DFT results

TlSeS in C2, No. 5 / r2SCAN+rVV10 / volume per atom 28 Å³ per atom
BaCu2O2 in I41/amd / r2SCANh / volume per atom 16 Å³ per atom [observed: volume = 16.48 Å³/atom (diffraction)]
rock-salt CaSe in Fm-3m / r2SCAN+rVV10 / volume per atom 26 Å³ per atom
Mn2GaSn in I4mm, No. 107 / r²SCAN / volume per atom 18 Å³ per atom
ZnAsP in I212121, No. 24 / r2SCANh / volume per atom 20 Å³ per atom
Ti3GaAl2 in P4/mmm, No. 123 / r²SCAN / volume per atom 16 Å³ per atom
PtGeTe in P213, No. 198 / r²SCAN / volume per atom 21 Å³ per atom
NaMg4As3 in R-3m / r²SCAN / volume per atom 23 Å³ per atom
NiAs-type NiTe, spin-restricted / r²SCAN / volume per atom 18 Å³ per atom [observed: NiTe (P63/mmc): volume = 18.45 Å³/atom (diffraction)]
CaSc2O4 in Pnma / r²SCAN / volume per atom 12 Å³ per atom [observed: volume = 12.20 Å³/atom (diffraction)]
P4O7Se in P-1, No. 2 / r2SCAN+rVV10 / volume per atom 16 Å³ per atom
SnMoO2 in C2/m, No. 12 / r²SCAN / volume per atom 15 Å³ per atom